DFT results

Within HSE06, Ti2PdAu (Fm-3m) is found to have a volume of 16.4 Å³/atom.
hexagonal hafnium lead carbide (Hf2PbC) (P63/mmc) was studied in N12, where its volume equals 17.4 Å³/atom.
Within r2SCAN, monoclinic Pb6SSe5 (C2/m) is found to have a volume of 29.0 Å³/atom.
Within r2SCAN+rVV10+SOC, monoclinic PbSnSeTe (P21/m) is found to have a volume of 30.2 Å³/atom.
orthorhombic MoNi2 (Cmcm) was studied in HSE06, where its volume equals 11.9 Å³/atom.
cubic TiCo7 (Fm-3m) was studied in MACE-MPA-0 (machine-learned potential), where its volume equals 11.4 Å³/atom.
Within BEEF-vdW, orthorhombic Ti2TaAu (Ama2) is found to have a volume of 17.2 Å³/atom.
Within EAM (force field), monoclinic Ti2TaW5 (C2/m) (+4.5% biaxial strain parallel to (001)) is found to have a volume of 17.4 Å³/atom.
Cd2MnI6 (P-31m) was studied in rVV10, where its volume equals 35.6 Å³/atom.
Within PET-OMAD-S (machine-learned potential), tetragonal CsLiS (P4/nmm) is found to have a volume of 25.0 Å³/atom.
Sc2Nb2SnGe (Imma) was studied in PBEsol, where its volume equals 19.8 Å³/atom.
tetragonal Y6AlSn (P4/mmm) was studied in r2SCAN, where its volume equals 27.8 Å³/atom.
Within r2SCAN, tetragonal MoRuHg (I4mm) is found to have a volume of 16.7 Å³/atom.
kesterite copper cadmium germanium selenide (I-4) was studied in PBEsol+D3, where its volume equals 22.1 Å³/atom.
monoclinic Tl2Pb2S3 (C2/m) (-2% biaxial strain parallel to (001)) was studied in r2SCAN+rVV10, where its volume equals 27.2 Å³/atom.
InAl3N3As (Pm) (at 16 GPa) was studied in HSE06, where its volume equals 12.8 Å³/atom.
Within HSE06, tetragonal MgHfZrIn3 (I4/mmm) is found to have a volume of 22.0 Å³/atom.
Within LDA, monoclinic calcium dioxide (CaO2) (C2/c) (-4.5% biaxial strain parallel to (001)) is found to have a volume of 11.0 Å³/atom.
rhombohedral BaAl2B2O7 (R32) was studied in PBEsol, where its volume equals 13.6 Å³/atom.
ZrNb3C2N2 (P4/mmm) was studied in r2SCAN, where its volume equals 11.4 Å³/atom.
monoclinic CdZn3Se3Te (Cm) was studied in Stillinger-Weber (force field), where its volume equals 25.3 Å³/atom.
tetragonal InGaAl2N4 (I-4) (-1.5% biaxial strain parallel to (001)) was studied in MS0, where its volume equals 11.6 Å³/atom.
Within PBEsol, trigonal Ti5TaN6 (P-3m1) is found to have a volume of 9.5 Å³/atom.
tetragonal RuRhAl2 (P4/mmm) was studied in PBEsol, where its volume equals 13.1 Å³/atom.
Within MACE-MPA-0 (machine-learned potential), orthorhombic ZrNb2Mo (Cmmm) is found to have a volume of 18.6 Å³/atom.
Within r2SCAN+rVV10, trigonal NbMo3Se2Te6 (P3m1) is found to have a volume of 24.8 Å³/atom.
tetragonal Ba2CuN2 (I4/mmm) was studied in PET-MAD-S 1.6 (machine-learned potential), where its volume equals 21.5 Å³/atom.
tetragonal BaNa2Y (P4/mmm) was studied in HSE06 (remark: doubtful: it relaxed to a cell whose proportions differ from the given one's by over 8%), where its volume equals 41.5 Å³/atom.
trigonal La2STeH2 (P-3m1) was studied in LDA, where its volume equals 19.3 Å³/atom.
Within LAK, MgCuIn (F-43m) is found to have a volume of 21.1 Å³/atom.
monoclinic Bi4SeS3Te2 (Pm) was studied in r2SCAN+D3(BJ), where its volume equals 29.4 Å³/atom.
Within LDA, cubic CuAl (Pm-3m) (+2.4% biaxial strain parallel to (001)) is found to have a volume of 12.5 Å³/atom. In the lab, unstrained CuAl (C2/m) shows a volume of 14.03 Å³/atom (diffraction).